Computed values

| formula | symmetry | case | method | theoretical band gap [eV] | measured |
|---|---|---|---|---|---|
| HfTiN₂O | I4mm | biaxially strained by +0.8% in the (110) plane | HSE12 | 2.50 | - |
| InGaSSe₂ | R3m | - | B3PW91 | 1.81 | - |
| VF2Cl2 | P2/c | at 6 GPa | HSE06+D3(BJ) | 1.81 | - |
| orthorhombic PbBr₂ | - | - | DFT-HSE06 | 4.09 | optical gap = 3.97 eV (8 K, polarized reflectance) |
| Ba₂Cu₂STeSe | Cm | - | DFT-HSE06 | 1.83 | - |
| Zr₃Co | Cmcm | sheared by +2.25% between the [010] and [001] axes | DFT-PBEsol | 0.00 | - |
| BaInGa₃ | I-4m2 | - | MS2 | 0.00 | - |
| Si₂C₃ | I-4m2 | under 2.5 GPa | DFT-HSE06 | 2.10 | - |
| thortveitite (Sc₂Si₂O₇) | - | biaxially strained by -1.2% in the (001) plane | DD-r2SCANH | 8.13 | - |
| CoPd₃Ni₄ | P4/mmm | - | TASK | 0.00 | - |
| Cd2Hg4Te3SSe2 | P1 | - | PBE0-1/3 | 1.58 | - |
| MgHgSiGeAs₄ | I-4 | - | optB88-vdW | 0.00 | - |
| LiAgSe | F-43m | - | M11-L | 1.27 | - |
| Sc₃Al₃PNO₆ | Cm | - | GW (G0W0 from HSE06) | 3.74 | - |
| Na₂ThPbSeS₃ | Pm | - | r2SCANh+SOC | 2.50 | - |
| ScGaAl₂N₄ | P-42m | -4.5% uniaxial deformation along [001] | DD-r2SCANH | 4.80 | - |